Computed values

Formula; Symmetry; System; Functional; Remark; Result; expt.
BaInGa2Ge; Imm2, no. 44; -; PBEsol; -; volume 23.9 Å³/atom; -
InGa2Al3Sb6; P3m1, no. 156; at 2 GPa; HSE06; -; "lattice constant a 4.346 Å; lattice constant c 21.34 Å; density 5.069 g/cm³; mean distance to the nearest neighbour 2.646 Å; shortest distance from Al to its first shell of neighbours 2.630 Å; longest distance from Al to its first shell of neighbours 2.654 Å"; -
Mg2CdHgS3Se; Pm, no. 6; -; HSE06; without LO-TO splitting; highest zone-center phonon 339 cm-1; -
Ba2HfPtO6; Fm-3m, no. 225; -; PBEsol; -; volume 13.4 Å³/atom; -
Sr2Au; Cmce, no. 64; -; AM05; doubtful: it relaxed to a cell whose proportions differ from the given one's by over 8%; volume 38.6 Å³/atom; -
rocksalt CdSe; -; under biaxial strain of +1% in the (001) plane; PBEsol; -; lowest optical phonon at the zone centre (negative if imaginary) 83.27 cm⁻¹; -
Pb3Sn2ZnTe6; C2/m; -; MACE-MPA-0 (machine-learned potential); without LO-TO splitting; highest zone-center phonon 134 cm-1; -
LaSc2Al3N6; P3m1, no. 156; -; r2SCAN; -; density of states within about 0.4 eV of the Fermi level 0.154 states/eV per atom; -
Ag2CuAl; P2/m; -; PET-OMat-S (machine-learned potential); without LO-TO splitting; highest zone-center phonon 255 cm-1; -
Mg2SnPbS2Se2; Cm, no. 8; +1% uniaxial strain parallel to [001]; PBE0-1/3; -; theoretical smallest direct gap 2.936 eV; -
PtNi5; P-6m2, no. 187; under biaxial strain of -0.75% in the (0001) plane; r2SCAN; doubtful: the run may have ended in a false, metastable or unconverged electronic or spin state; lowest optical phonon at the zone centre (negative if imaginary) -309.0 cm⁻¹; -
AgAlTe2; P-4m2; -; r2SCAN; -; volume 30.7 Å³/atom; AgAlTe2 (I-42d): volume 29.31 Å³/atom (diffraction)
AgPt5; C2/m, no. 12; -; MS-B86bl; -; density of states within about 0.2 eV of the Fermi level 1.209 states/eV per atom; -
Ba2HfS2Se2; I4/mmm, no. 139; -; HSE06; -; theoretical band gap 1.44 eV; -
Ca2CdO3; Immm, no. 71; -; LDA; -; hole mass (harmonic mean over directions) 1.346 m_e; -
NbVF6; I4/mmm, no. 139; +1% uniaxial strain parallel to [110]; HSE06; -; "largest spin moment on one atom 2.406 μB; energy relative to the unstrained cell 1.105 meV/atom; uniaxial stress, positive in tension 2.089 GPa"; -
Sc2GeS; R-3m, no. 166; -; r2SCAN; -; formation energy -1.55 eV/atom; -
Cu2Al3; P-3m1, no. 164; +2% uniaxial strain parallel to [11-20]; PET-MAD-S 1.6 (machine-learned potential); -; lowest optical phonon at the zone centre (negative if imaginary) 115.2 cm⁻¹; -
BaSe3; P4/mbm; -; PBEsol; -; lowest optical phonon at the zone centre (negative if imaginary) -81.94 cm⁻¹; -
Ti3Sn; Pm-3m, no. 221; -0.5% uniaxial strain parallel to [111]; HSE06; -; "density of states within about 0.2 eV of the Fermi level 0.836 states/eV per atom; energy relative to the unstrained cell 0.336 meV/atom; uniaxial stress, positive in tension -1.251 GPa"; -
La3Ga2; I4/mmm, no. 139; -; r2SCAN; -; lowest optical phonon at the zone centre (negative if imaginary) 37.75 cm⁻¹; -
MnPd; P4/mmm, no. 123; -; PBEsol+DMFT; -; "largest lasting moment of a d shell in the paramagnet 3.911 μB; largest instantaneous moment of a d shell 3.998 μB"; -
Ti3Co; Immm, no. 71; sheared by +3% between the [100] and [001] axes; PBEsol; without LO-TO splitting; highest zone-center phonon 314 cm-1; -
PbTi2SnO6; Amm2, no. 38; under biaxial strain of +2.4% in the (001) plane; mBEEF; doubtful: it relaxed to a cell whose proportions differ from the given one's by over 8%; volume 14.1 Å³/atom; -